When AgScSe2 [P-3m1] is calculated with PET-MAD-S 1.6+D3(BJ) (machine-learned potential), the V/N is 21.5 Å3/atom.
We ran PET-OMAD-S (machine-learned potential) on CdNa2Br2Cl2 [Cmmm] and found that its V/N is 26.4 Å3/atom.
When NiCoMn2Ba2P4 [C222] is calculated with r²SCAN, the V/N is 18.0 Å3/atom.
We ran r²SCAN on Al2Ba3GeSi [C2/c] and found that its V/N is 31.8 Å3/atom.
When B2CS [I-42d] is calculated with LAK, the V/N is 8.9 Å3/atom.
We ran PET-MAD-S 1.6+D3(BJ) (machine-learned potential) on GaSF [R3m] and found that its V/N is 19.0 Å3/atom.
When PtCs2IClBr2 [Pm] is calculated with GGA-PBEsol, the V/N is 40.7 Å3/atom.
We ran WC on Sn2Al2La [Fmmm] and found that its V/N is 24.5 Å3/atom.
When PbMnTeO6 [P312] is calculated with GGA-PBEsol (remark: not the ground state), the V/N is 13.5 Å3/atom.
We ran HSE on WBaN3 [C2/m] and found that its V/N is 16.8 Å3/atom.
When Sn2RbKS2O [C2/m] is calculated with MACE-MPA-0 (machine-learned potential) (remark: doubtful: it relaxed to a cell whose proportions differ from the given one's by over 8%), the V/N is 32.8 Å3/atom.
We ran HSE12 on PdPt2Ni2Ru [I-4m2] (remark: doubtful: the cells may be in different spin or electronic states, so their differences needn't come from the stated change) and found that its V/N is 14.1 Å3/atom.
We ran HSE on InCdRbCl6 [P312] and found that its V/N is 32.2 Å3/atom.
When TiAs [P213] is calculated with MACE-MPA-0 (machine-learned potential), the V/N is 16.0 Å3/atom.
We ran r²SCAN on BiPbK [P6_3mc] and found that its V/N is 40.1 Å3/atom.
We ran GGA-PBEsol on Ag2PdO2 [C2/m] and found that its V/N is 13.2 Å3/atom. Measurements on Ag2PdO2 (Immm) find a volume of 13.56 Å³/atom (diffraction).
When Mg4ZnCd3S8 [P1] is calculated with HSE, the V/N is 23.3 Å3/atom.
When CdAs2 [P41212] is calculated with GGA-PBEsol, the V/N is 26.9 Å3/atom.
When ordered IrSbTe0.25S0.75 [R3] is calculated with HSE, the V/N is 19.3 Å3/atom.
We ran PET-OMAD-S (machine-learned potential) on ZnRh2Mo [P4/mmm] and found that its V/N is 13.7 Å3/atom.
We ran HSE06+D3 on TiSnPtS6 [R3] and found that its V/N is 21.0 Å3/atom.
We ran HSE on ReMnSr2Si2 [P-4m2] and found that its V/N is 24.9 Å3/atom.
When AgPt5Ca6 [Cmmm] is calculated with PET-OMat-S (machine-learned potential), the V/N is 22.0 Å3/atom.
We ran HSE on Pb3SeTe2 [Pmmn] and found that its V/N is 32.8 Å3/atom.
When AlAg2Sc2 [Cmmm] is calculated with r²SCAN, the V/N is 19.3 Å3/atom.
We ran GGA-PBEsol on Cu2Ru3O8 [C2/m] (remark: doubtful) and found that its V/N is 10.6 Å3/atom.
When ordered Ta1.5Nb1.5W2Mo2 [Cmmm] is calculated with r²SCAN, the V/N is 16.6 Å3/atom.
We ran GGA-PBEsol on Ag2In2SeTe3 [C2] and found that its V/N is 31.5 Å3/atom.
When ordered LaPtSi1.5Ge0.5 [Amm2] is calculated with PET-MAD-S 1.6 (machine-learned potential), the V/N is 20.0 Å3/atom.
When Sn2Zn4Sc3 [P-62m] is calculated with MACE-MPA-0 (machine-learned potential), the V/N is 19.5 Å3/atom.
We ran vdW-DF2 on BaHBr2 [Pm] and found that its V/N is 32.3 Å3/atom.
We ran GGA-PBEsol on KCs2HSe2O8 [C2/m] and found that its V/N is 18.2 Å3/atom.